[PET-OMat-S (machine-learned potential)] TaWMo2N4 (space group P3m1) (remark: without LO-TO splitting): maximum zone-center phonon frequency (no LO-TO splitting) = 606 cm^-1
[GGA-PBE] perovskite KTaO3, (001)-plane biaxial strain: +1% (remark: without LO-TO splitting): maximum zone-center phonon frequency (no LO-TO splitting) = 507 cm^-1 [measured: unstrained KTaO3 (Pm-3m): highest zone-centre phonon 543 cm⁻¹ (powder, 300 K, infrared reflectivity)]